DFT results

ScGaN2 (No. 115), +4.5% uniaxial strain along [100] by DFT (PBEsol) => c 4.519 Å, volumetric mass density 4.562 g/cm³, average nearest-neighbour interatomic distance 2.011 Å, shortest Sc–neighbor distance in the first coordination shell 2.070 Å, longest Sc–neighbour distance in the first coordination sphere 2.089 Å, mean ε_trans -1.475 %
MgLa2WO6 (No. 148), +2.4% biaxial strain in the (11-20) plane by r2SCAN meta-GGA => c 13.18 Å, volumetric mass density 7.562 g/cm³, average nearest-neighbour interatomic distance 2.106 Å, shortest Mg–neighbor distance in the first coordination shell 2.066 Å, longest Mg–neighbour distance in the first coordination sphere 2.107 Å, strain perpendicular to the (11-20) plane -2.127 %
Mn4HgPb (No. 187), -2.4% biaxial strain in the (10-10) plane by DFT (PBEsol) => c 5.329 Å, volumetric mass density 10.98 g/cm³, average nearest-neighbour interatomic distance 2.602 Å, shortest Hg–neighbor distance in the first coordination shell 2.617 Å, longest Hg–neighbour distance in the first coordination sphere 2.951 Å, strain perpendicular to the (10-10) plane 1.934 %
NaSnP (No. 186), +2% biaxial strain in the (10-10) plane by DFT (PBE) => c 11.98 Å, volumetric mass density 3.533 g/cm³, average nearest-neighbour interatomic distance 2.745 Å, shortest Na–neighbor distance in the first coordination shell 2.980 Å, longest Na–neighbour distance in the first coordination sphere 2.998 Å, strain perpendicular to the (10-10) plane -0.786 % [lab value: unstrained NaSnP (P63mc): a = 3.882, c = 11.68 Å (298 K, powder XRD)]
BaSrNb2O6 (No. 123), +3% biaxial strain in the (100) plane by DFT (PBE) => c 8.414 Å, volumetric mass density 5.866 g/cm³, average nearest-neighbour interatomic distance 2.230 Å, shortest O–neighbor distance in the first coordination shell 2.020 Å, longest O–neighbour distance in the first coordination sphere 2.142 Å, strain perpendicular to the (100) plane -1.410 %
CoNiSi4 (No. 123), -0.75% uniaxial strain along [100] by DFT (PBE) => c 5.392 Å, volumetric mass density 4.913 g/cm³, average nearest-neighbour interatomic distance 2.319 Å, shortest Si–neighbor distance in the first coordination shell 2.312 Å, longest Si–neighbour distance in the first coordination sphere 2.752 Å, mean ε_trans 0.223 %
Sc2InAlN4 (No. 119), +0.8% biaxial strain in the (100) plane by DFT (PBEsol) => c 8.813 Å, volumetric mass density 5.395 g/cm³, average nearest-neighbour interatomic distance 2.138 Å, shortest In–neighbor distance in the first coordination shell 2.230 Å, longest In–neighbour distance in the first coordination sphere 2.261 Å, strain perpendicular to the (100) plane -0.625 %
TaMoIn6 (No. 123), +1% biaxial strain in the (100) plane by DFT (PBE) => c 9.485 Å, volumetric mass density 9.455 g/cm³, average nearest-neighbour interatomic distance 2.991 Å, shortest Ta–neighbor distance in the first coordination shell 2.990 Å, longest Ta–neighbour distance in the first coordination sphere 3.224 Å, strain perpendicular to the (100) plane -0.962 %
TiVC2 (No. 166), -1% biaxial strain in the (11-20) plane by r2SCAN meta-GGA => c 14.55 Å, volumetric mass density 5.450 g/cm³, average nearest-neighbour interatomic distance 2.083 Å, shortest Ti–neighbor distance in the first coordination shell 2.124 Å, longest Ti–neighbour distance in the first coordination sphere 2.139 Å, strain perpendicular to the (11-20) plane 0.523 %
Mg2TiSiO6 (No. 146), -2.4% uniaxial strain along [11-20] by DFT (PBEsol) => c 13.17 Å, volumetric mass density 3.983 g/cm³, average nearest-neighbour interatomic distance 1.842 Å, shortest Si–neighbor distance in the first coordination shell 1.738 Å, longest Si–neighbour distance in the first coordination sphere 1.917 Å, mean ε_trans 0.717 %
CeZn5 (P6/mmm), -1.2% biaxial strain in the (11-20) plane by DFT (PBEsol) => c 4.129 Å, volumetric mass density 7.833 g/cm³, average nearest-neighbour interatomic distance 2.632 Å, shortest Ce–neighbor distance in the first coordination shell 3.018 Å, longest Ce–neighbour distance in the first coordination sphere 3.369 Å, strain perpendicular to the (11-20) plane 1.181 % [lab value: unstrained CeZn5 (hexagonal, P6/mmm): a = 5.42, c = 4.17 Å]
HfZrGe2O8 (No. 82), -1% uniaxial strain along [110] by DFT (PBE) => c 10.67 Å, volumetric mass density 7.079 g/cm³, average nearest-neighbour interatomic distance 1.848 Å, shortest Zr–neighbor distance in the first coordination shell 2.135 Å, longest Zr–neighbour distance in the first coordination sphere 2.295 Å, mean ε_trans 0.332 %